r²SCAN predicts that Ca2RuO4 [Cmce] (at 16 GPa) has a unit-cell parameter a of 12.28 angstrom, a cell parameter along the b axis of 5.113 angstrom, a lattice constant c of 5.115 angstrom, a crystallographic density Dx of 5.070 g cm⁻³, a mean nearest-neighbor separation of 2.019 angstrom and a d_min(O–first shell) of 1.885 angstrom.
r²SCAN gives Y3C [R-3m] a unit-cell parameter a of 3.600 angstrom, a lattice constant c of 27.55 angstrom, a crystallographic density Dx of 4.490 g cm⁻³ and a mean nearest-neighbor separation of 2.759 angstrom.
r²SCAN predicts that tungsten digermanide [#139] has a unit-cell parameter a of 3.323 angstrom, a lattice constant c of 8.181 angstrom, a crystallographic density Dx of 12.10 g cm⁻³, a mean nearest-neighbor separation of 2.670 angstrom, a d_min(Ge–first shell) of 2.655 angstrom and a longest center-to-vertex distance in the Ge coordination polyhedron of 2.763 angstrom. Measurements on WGe2 (I4/mmm) find a = 3.32, c = 8.192 Å (powder, diffraction) and a density of 12.1 g/cm³ (MoSi2 type, X-ray density, Ge-rich limit of homogeneity range, X-ray powder diffraction).
HSE06 gives NaSrSb [#194] (uniaxial [1-100] strain of +1%) a unit-cell parameter a of 5.683 angstrom, a lattice constant c of 6.906 angstrom, a crystallographic density Dx of 4.032 g cm⁻³, a mean nearest-neighbor separation of 3.326 angstrom, a d_min(Sb–first shell) of 3.263 angstrom and a longest center-to-vertex distance in the Sb coordination polyhedron of 3.752 angstrom.
HSE06 gives SrMgO4 [#5] ((100) biaxial strain, ε = +1.5%) a unit-cell parameter a of 6.439 angstrom, a cell parameter along the b axis of 3.875 angstrom, a lattice constant c of 6.745 angstrom, a crystallographic density Dx of 3.890 g cm⁻³, a mean nearest-neighbor separation of 1.753 angstrom and a d_min(O–first shell) of 1.477 angstrom.
HSE06+D3 predicts that Kr [Fm-3m] has a unit-cell parameter a of 6.028 angstrom, a crystallographic density Dx of 2.541 g cm⁻³, a mean nearest-neighbor separation of 4.262 angstrom and a shortest distance between krypton and a neighbouring atom of 4.262 angstrom. As measured, Kr (Fm-3m) has a = 5.68 Å (fcc, 82 K). As measured, Kr (solid, Fm-3m) has a density of 2.8 g/cm³.
HSE06 gives Cs2PbTe2 [#72] ((001) biaxial strain, ε = +2.4%) a unit-cell parameter a of 8.663 angstrom, a cell parameter along the b axis of 16.00 angstrom, a lattice constant c of 7.738 angstrom, a crystallographic density Dx of 4.509 g cm⁻³, a mean nearest-neighbor separation of 3.488 angstrom and a d_min(Te–first shell) of 3.165 angstrom.
r2SCAN+D3(BJ) predicts that C14H16Ag2N6O8 [#2] (P = 4 GPa) has a unit-cell parameter a of 7.175 angstrom, a cell parameter along the b axis of 7.721 angstrom, a lattice constant c of 8.490 angstrom, a crystallographic density Dx of 2.628 g cm⁻³, a mean nearest-neighbor separation of 1.190 angstrom and a d_min(N–first shell) of 1.241 angstrom. When C14H16Ag2N6O8 (P-1) is measured, a = 8.076, b = 8.084, c = 8.808 Å (153 K, on the paper's own axes).